Cd2Mg4Te5Se in P1 | SevenNet-0 (machine-learned potential) | formation energy from the elements -0.80 eV atom⁻¹
MgZn4S3Te2 in Imm2 | HSE06 | formation energy from the elements -0.87 eV atom⁻¹
Ag2SrGeS2Se2 in C2 | LDA (remark: doubtful: it includes the strain energy of another functional's geometry) | formation energy from the elements -0.71 eV atom⁻¹
Pd2InAu in P4mm | r²SCAN+D3(BJ)-ATM | formation energy from the elements -0.33 eV atom⁻¹
GaTi4C2As in P-6m2 | PBEsol | formation energy from the elements -0.90 eV atom⁻¹
KLiS in P4/nmm | PET-OMAD-S (machine-learned potential) | formation energy from the elements -1.26 eV atom⁻¹
HgMg4SSe4 in R3m | PET-OMat-S (machine-learned potential) | formation energy from the elements -1.06 eV atom⁻¹
AlPt7 in Fm-3m | PET-MAD-S 1.6 (machine-learned potential) | formation energy from the elements -0.35 eV atom⁻¹
SrAu2CuSn in I-4m2 | r²SCAN | formation energy from the elements -0.46 eV atom⁻¹
Ta2CN in Amm2 | r²SCAN+rVV10 | formation energy from the elements -0.88 eV atom⁻¹
PbSr2O4 in Pbam | r²SCAN | formation energy from the elements -2.28 eV atom⁻¹ [measured: formation enthalpy -1565 kJ/mol, or -2.317 eV/atom (powder, 298.15 K, isoperibol solution calorimetry in 6M HCl)]
MgLaAg2Cu2 in P-3m1 | PET-MAD-S 1.6 (machine-learned potential) | formation energy from the elements -0.14 eV atom⁻¹
LaCaCsCl6 in P312 | HSE06 (remark: doubtful: it includes the strain energy of another functional's geometry) | formation energy from the elements -2.50 eV atom⁻¹
Mo4Nb3Ta in Pmmm | r²SCAN | formation energy from the elements -0.15 eV atom⁻¹
NaKRbAs in P6_3mc | HSE06 | formation energy from the elements -0.39 eV atom⁻¹
GaIn2BSbP3 in Pmm2 | HSE06 | formation energy from the elements -0.13 eV atom⁻¹
WS in P-6m2 | HSE06 (remark: doubtful: it includes the strain energy of another functional's geometry) | formation energy from the elements 0.25 eV atom⁻¹
Na6Ga2As3P in Cm | r²SCAN | formation energy from the elements -0.56 eV atom⁻¹
BaSr2Y in P4/mmm | LDA (remark: doubtful: it includes the strain energy of another functional's geometry) | formation energy from the elements 0.19 eV atom⁻¹
Ir7Zr in Fm-3m | PBEsol | formation energy from the elements -0.35 eV atom⁻¹
HgAu2ZnGa in P3m1 | PBEsol | formation energy from the elements -0.10 eV atom⁻¹
ZrRbKClI3Br2 in P1 | PET-OMat-S (machine-learned potential) | formation energy from the elements -1.62 eV atom⁻¹
Bi2Ga3CuSe2 in P-4m2 | r²SCAN | formation energy from the elements -0.22 eV atom⁻¹
W2Sr3O9 in R-3m | HSE06 | formation energy from the elements -2.68 eV atom⁻¹
VMnZn in I4mm | optB88-vdW | formation energy from the elements -0.08 eV atom⁻¹
BiInRb2 in Cmcm | MACE-MPA-0 (machine-learned potential) | formation energy from the elements -0.19 eV atom⁻¹
Zr3Zn2O8 in C2/m | r²SCAN | formation energy from the elements -2.90 eV atom⁻¹
Al4NP2As in P-4m2 | r²SCAN | formation energy from the elements -0.73 eV atom⁻¹
GaInZn4Au2La2 in C222 | SG4 | formation energy from the elements -0.47 eV atom⁻¹
AlTi2C in R3m | rev-vdW-DF2 | formation energy from the elements -0.76 eV atom⁻¹
ZrCu4S4 in I-42m | PBEsol | formation energy from the elements -0.62 eV atom⁻¹
MgSnTe2 in R-3m | r²SCAN | formation energy from the elements -0.59 eV atom⁻¹